Computed values

Measurements on BaZr0.5Sn0.5O3 (alloy, Pm-3m) at ambient pressure find a band gap of 4.2 eV (UV-vis diffuse reflectance at room temperature). Ba₂O₆SnZr (Fm3̄m) (at a pressure of 6 GPa) was studied in DD-RSH-CAM, where its calculated lowest direct bandgap equals 7.549 eV.